crystal  space group  case  functional  remark  result  experimental value
CdIn4As4S  R3m  +1.5% biaxial strain in the (10-10) plane, other dimensions held  DFT-LDA  -  strain energy per atom 5.090 meV per atom; mean in-plane stress (negative in compression) 1.956 GPa  -
In₄AlGaTe₆  -  2D sheet  DFT (PBEsol)  doubtful  EA 3.86 eV  -
černýite (Cu₂CdSnS₄)  -  -  DFT (PBEsol)  -  melting point 914.6 K  melting point = 926 °C (incongruent)
Al₆SbAs₅  P3m1, #156  -  DFT (PBE)  -  average electron effective mass 0.32 m₀  -
LaFeO₃  R3̄c, #167  -  WC  -  total magnetic moment per atom 0.56 μ_B/atom  LaFeO3 (orthorhombic perovskite, Pnma): saturation moment per atom = 0.0088 μB (single crystal, in a saturating field, weak ferromagnetic moment of canted antiferromagnet)
CrPtS₄  P2/m, #10  +3% biaxial strain in the (100) plane  vdW-DF-cx  -  total magnetic moment per atom 0.42 μ_B/atom  -
BiCuSeO  P4/nmm, #129  -3% biaxial strain in the (110) plane  r2SCAN meta-GGA  -  harmonic mean of the directional hole effective masses 0.484 m₀  unstrained BiCuSeO (P4/nmm): hole mass = 0.6 m_e (powder)
AuCrO2  C2/m  -  rev-vdW-DF2  -  highest spin moment of any atom 2.681 μB  -
TiVO₄  Pmn2₁, #31  +1.5% biaxial strain in the (001) plane  PBE+U  -  highest spin moment of any atom 1.044 μB  -
ScIn2GaO6  P-6m2  -  HSE06 hybrid DFT  -  theoretical band gap 3.26 eV  -
Au₂Ag  P6₃/mmc, #194  -  DFT (PBE)  -  electronic DOS in a window of about ±0.2 eV centered on the Fermi energy 0.252 states/eV per atom  -
Ga5SbN4As2  P3m1  -  r2SCAN meta-GGA  -  cell volume per atom 15.4 Å3/atom  -
SiGe₅  I4̄m2, #119  at 4.5 GPa  GW (G0W0@PBE)  -  theoretical band gap 0.81 eV  -
IrPdGeSi  Pm, #6  +2.4% biaxial strain in the (100) plane  revPBE  -  theoretical band gap 0.00 eV  -
Ga2AlBN4  Cm  at 6 GPa  vdW-DF-cx  -  harmonic mean of the directional hole effective masses 1.086 m₀  -
Na₃NbO₈  I4̄2m, #121  +2% biaxial strain in the (001) plane, other dimensions held  DFT (PBE)  -  theoretical smallest valence-to-conduction band gap at the same k-point 2.778 eV  -
FeB₂  P6/mmm, #191  +1.2% uniaxial strain along [0001]  DFT (PBEsol)  -  total magnetic moment per atom 0.21 μ_B/atom  -
In₂PAs  P4̄m2, #115  +3.6% shear strain between [110] and [001]  DFT (PBEsol)  -  lowest zone-centre optic mode frequency (negative when imaginary) 55.75 cm^-1  -
niccolite (NiAs)  -  started as P63/mmc  revPBE  -  electronic DOS in a window of about ±0.2 eV centered on the Fermi energy 0.651 states/eV per atom  -
MgZn₆Se₇  R3m, #160  -  DFT (PBE)  -  heat of formation -0.78 eV per atom  -
B2 RuSi  -  -  DFT (PBEsol)  doubtful  electronic DOS in a window of about ±0.2 eV centered on the Fermi energy 0.129 states/eV per atom  -
Fe₃GaB  Pm3̄m, #221  no spin  SCAN  -  theoretical band gap 0.00 eV  -
LiCo₆B₄  P6̄m2, #187  -  DFT (PBE)  -  spin polarisation near the Fermi level -1.73 %; highest spin moment of any atom 0.311 μB  -
TaMoCN  P3m1, #156  -  r2SCAN meta-GGA  -  cell length a 2.925 angstrom; unit-cell parameter c 17.31 angstrom; crystallographic density Dx 11.76 g/cm3; mean nearest-neighbour distance 2.209 angstrom  -